{"formula": "tetragonal Sc2Pd3Al3", "sg": "P-4m2", "case": "neutral Al_Sc (next to 4 Al and 8 Pd), 32-atom host supercell, chemical potentials taken from the elemental phases", "xc": "PBEsol", "formation energy E_f [eV]": 0.25}
{"formula": "trigonal WSSe", "sg": "P3m1", "measured": "WSSe (P3m1): optical gap 1.89 eV (film, 1 layer, 4 K, reflectance contrast and photoluminescence)", "xc": "r2SCAN+rVV10", "calculated largest energy gap near the Fermi level [eV]": 0.427, "calculated HOMO-LUMO gap [eV]": 0.427}